Simulation summary

PBEsol gives a neutral Mg vacancy (next to 10 Mg and 2 Zn) in Mg5Zn in R32 (48-atom cell, Zn-rich) a ΔE_f of 0.85 eV.
HSE06+D3(BJ) predicts that a 2D sheet of monoclinic Br₆MgSc₂ in C2/m, no. 12 (thickness 1 layer) has a theoretical band gap E_g of 0.00 eV.
GAM gives a neutral O interstitial in Rb2Ti6O13 in C2/m (42-atom cell) a theoretical largest E_g near the Fermi energy of 2.660 eV and a theoretical electronic gap between occupied and empty levels of 2.660 eV.
GFN1-xTB (tight binding) predicts that the N_S defect (next to 3 Ti) in trigonal PtS₄Ti in P3̄m1, no. 164 (substituted fraction x = 1/16) (remark: doubtful: it relaxed to a cell whose proportions differ from the given one's by over 8%) has a density of states N(E) averaged over approximately E_F ± 0.4 eV of 0.435 states/eV per atom.
LDA predicts that the (100) surface of Cd4FeOSe4 in I-4 (4.5 Å film) has a density of states N(E) averaged over approximately E_F ± 0.2 eV of 0.134 states/eV per atom, a degree of spin polarisation around E_F of -29.14 % and a largest single-site spin moment (m_max) of 3.562 Bohr magnetons.
r2SCAN gives the In_Ge defect in tetragonal GeLaMn in P4/nmm, no. 129 (substituted fraction x = 1/8) a lattice parameter a of 4.414 angstrom, a unit cell dimension c of 7.243 angstrom, a mean dopant-site bond length (CN = 4) of 2.776 angstrom and an atomic volume change ΔΩ/Ω_0 of 1.997 %.
r²SCAN+SOC gives orthorhombic Ge₄HfLa₂Pt₃ in C222, no. 21 a density of states N(E) averaged over approximately E_F ± 0.4 eV of 0.355 states/eV per atom.
HISS gives a (100) slab of tetragonal Au₂GaLaSi in P4/nmm, no. 129 (6.5 Å thin film) (remark: doubtful) an E_vac − E_F of 3.95 eV.
HSE06 predicts that the Mn_Cu defect in auricupride (AuCu₃) (substituted fraction x = 1/24) has a density of states N(E) averaged over approximately E_F ± 0.4 eV of 0.244 states/eV per atom, a degree of spin polarisation around E_F of -2.95 %, a total spin magnetic moment of the cell of 4.719 Bohr magnetons and a largest single-site spin moment (m_max) of 4.467 Bohr magnetons.
PBEsol predicts that a (100) slab of tetragonal Ru₄ScSn₆ in I4̄2m, no. 121 (10.2 Å thin film) has a γ_surf of 1.71 J/m^2.
PBEsol gives a (111) slab of cubic NSc₆Sn₂ in Fm3̄m, no. 225 (15.4 Å thin film) a density of states N(E) averaged over approximately E_F ± 0.2 eV of 1.192 states/eV per atom.
HSE12s gives a (001) slab of monoclinic BiIn₄ in C2/m, no. 12 (16.5 Å thin film) an E_vac − E_F of 3.98 eV.
PBEsol gives a neutral H interstitial in Ca5Se4Te in I4/m (30-atom cell) a total spin magnetic moment of the cell of 1 Bohr magnetons and a largest single-site spin moment (m_max) of 0.359 Bohr magnetons.
PBEsol predicts that monoclinic Cd₂Cs₃Pb₂Rb in Pm, no. 6 has a mean atomic volume of 44.5 A^3/atom.
HSE06 predicts that a neutral Pd vacancy in TiPdNi4 in F-43m (24-atom cell, from the pure elements) (remark: doubtful: it includes the strain energy of another functional's geometry) has a ΔE_f of 2.73 eV.
r2SCAN gives WC-type TeZr a lattice parameter a of 3.807 angstrom and a unit cell dimension c of 3.866 angstrom. Measurements on TeZr (P-6m2) find a = 3.763, c = 3.862 Å (diffraction).